Computed values

Crystal & Symmetry & Case & Functional & Remark & Result & expt. \\
\hline
orthorhombic Ba1 O2 S1 V1 & Pmm2, no. 25 & +2.25% uniaxial strain along [010] & DFT-PBE & - & V/N 17.8 Å³/atom & - \\
tetragonal Ce1 Cu2 Ge2 & I4/mmm, no. 139 & +1.5% biaxial strain in the (001) plane & DFT-PBE & - & a-axis lattice constant 4.227 Å; unit-cell edge length c 10.06 Å; volumetric mass density 7.623 g cm⁻³; average nearest-neighbour interatomic distance 2.619 Å; minimum distance from Ce to its nearest neighbors 3.239 Å; longest Ce–X distance (X = first-shell neighbor) 3.285 Å & unstrained Ce1 Cu2 Ge2 (CeAl2Ga2 type, I4/mmm): a = 4.172, c = 10.212 Å \\
KLaZr2O6 & Imm2 & - & DFT-PBE & - & V/N 14.2 Å³/atom & - \\
YInSc2Al2N6 & C2 & -0.8% uniaxial strain along [010] & RPBE & - & calculated E$_{g}$ (direct) 2.101 eV & - \\
MnZnO2 & Pmc21 & -1% biaxial strain in the (001) plane & DFT-PBE & - & a-axis lattice constant 3.303 Å; b-axis lattice constant 5.731 Å; unit-cell edge length c 5.451 Å; volumetric mass density 4.902 g cm⁻³; average nearest-neighbour interatomic distance 2.016 Å; minimum distance from O to its nearest neighbors 2.002 Å & - \\
tetragonal Cd1 Mg1 Se4 Zn2 & P$\bar{4}$2m, no. 111 & - & SCAN & - & reciprocal of the direction-averaged inverse hole effective mass 0.330 mₑ & - \\
hexagonal Al3 C3 Ti1 & P6$_{3}$/mmc, no. 194 & +2% biaxial strain in the (0001) plane, other dimensions held & MACE-MPA-0 (machine-learned potential) & - & strain energy per atom 14.10 meV atom⁻¹; mean biaxial stress (tension positive) 9.596 GPa & - \\
orthorhombic H4 Li3 Na1 & Pmmm, no. 47 & -0.75% biaxial strain in the (100) plane & GW (G0W0 from PBE) & - & calculated E$_{g}$ (direct) 5.513 eV & - \\
orthorhombic Mn2 O5 Sr2 & Pbam, no. 55 & - & PBE+U & - & a-axis lattice constant 5.623 Å; b-axis lattice constant 11.01 Å; unit-cell edge length c 3.853 Å & a = 5.523, b = 10.761, c = 3.811 Å (diffraction, on the paper's own axes) \\
RuFeTe4 & P2/m & -1% uniaxial strain along [010] & MACE-MPA-0 (machine-learned potential) & - & V/N 22.4 Å³/atom & - \\
monoclinic Hf1 O8 Si1 Zr2 & Cm, no. 8 & on the lattice of HfZr2TiO8 & WC & - & average electron effective mass 0.93 mₑ & - \\
rhombohedral Al3 In5 P8 & R3m, no. 160 & R3m order with 38% unlike pairs & SevenNet-0 (machine-learned potential) & - & total energy minus that of the R3m configuration in which 25% of pairs are unlike -1.492 meV atom⁻¹ & - \\
AlNbO4 & Cmmm & +3% uniaxial strain along [001] & HSE06@PBE & - & calculated band gap 3.62 eV & - \\
S4 Se2 V1 Zr2 & - & 2D form & DFT-PBE & - & electronic DOS in a window of about ±0.2 eV centered on the Fermi energy 0.468 states/eV per atom; spin polarization around the Fermi energy 91.12 %; largest local spin magnetic moment μ$_{spin}$ 1.115 Bohr magnetons & - \\
tetragonal Mg4 O5 Zn1 & I4/mmm, no. 139 & - & DFT (LDA) & - & average electron effective mass 0.34 mₑ & - \\
rhombohedral Hf2 N5 Ti3 & R$\bar{3}$m, no. 166 & +2% biaxial strain in the (0001) plane, other dimensions held & DFT-r2SCAN & - & electronic DOS in a window of about ±0.2 eV centered on the Fermi energy 0.407 states/eV per atom & - \\
CuFe5Se6 & P-3m1 & -3% uniaxial strain along [11-20] & DFT-PBEsol & - & average nearest-neighbour interatomic distance 2.426 Å & - \\
tetragonal Al1 Cu2 In1 Te4 & I$\bar{4}$, no. 82 & - & optB88-vdW & - & average electron effective mass 0.05 mₑ & - \\
orthorhombic O5 Ta2 & Cmmm, no. 65 & -0.8% biaxial strain in the (001) plane & DFT-PBEsol & - & reciprocal of the direction-averaged inverse hole effective mass 2.005 mₑ & - \\
rhombohedral Br4 Cs6 O1 & R$\bar{3}$c, no. 167 & on the lattice of Rb6OBr4 & DFT-r2SCAN & - & average nearest-neighbour interatomic distance 3.072 Å; mean distance between the Cs site and its first-shell neighbors 2.836 Å & - \\
cubic Ba1 Cs1 I3 & Pm$\bar{3}$m, no. 221 & - & DFT-PBE & - & V/N 62.5 Å³/atom & - \\
orthorhombic Bi1 I4 Tl1 & Cmmm, no. 65 & - & revPBE+D3(BJ) & without LO-TO splitting & highest optical phonon frequency at Γ 125 1/cm & - \\
monoclinic Ca1 Cl5 Ni1 & C2/c, no. 15 & - & PET-OMat-S (machine-learned potential) & - & V/N 23.9 Å³/atom & - \\
rhombohedral Mg2 O5 Zn3 & R3m, no. 160 & at 6 GPa & mBJ & - & calculated band gap 3.15 eV & Zn0.6Mg0.4O (alloy, wurtzite, P63mc): optical gap = 4.35 eV (film, 298 K, approximate, excitonic absorption edge, barrier layers, optical transmittance) \\
tetragonal Ca6 N2 P1 Sb1 & P4/mmm, no. 123 & - & PBE0@PBE & - & calculated E$_{g}$ (direct) 2.195 eV & - \\
InSc3Al2N6 & Cm & on the lattice of InGa3Al2N6 & DFT-PBEsol & - & calculated E$_{g}$ (direct) 2.954 eV & - \\
Cd2Mg6S7Se & Cm & - & LAK & doubtful: it includes the strain energy of another functional's geometry & ΔE$_{f}$ -1.47 eV/atom & - \\
cubic Co7 Ge6 Hf4 & Im$\bar{3}$m, no. 229 & at 5 GPa & DFT-PBEsol & doubtful: the average over energy may be far from the value at the Fermi level itself, and can even change the other way & electronic DOS in a window of about ±0.4 eV centered on the Fermi energy 0.436 states/eV per atom & - \\
tetragonal Co1 Hf1 Ni1 Si2 & I$\bar{4}$m2, no. 119 & +1% uniaxial strain along [110] & vdW-DF-cx & - & magnetic moment per atom 0.00 Bohr magnetons per atom & - \\
orthorhombic As1 Br1 Cu1 Ga1 & I2$_{1}$2$_{1}$2$_{1}$, no. 24 & - & DFT-PBE & doubtful: the gap is so narrow that the bands may be crossed or inverted & calculated E$_{g}$ (direct) 0.191 eV & - \\
rhombohedral Ba1 C1 Cl1 Hf1 & R3m, no. 160 & - & DFT-PBE & - & electronic DOS in a window of about ±0.2 eV centered on the Fermi energy 0.372 states/eV per atom; mean carrier speed at the Fermi energy 4.834 10⁵ m/s & - \\
triclinic Cr1 F5 O1 V1 & P1, no. 1 & - & PBE+U & - & magnetic moment per atom 0.17 Bohr magnetons per atom & - \\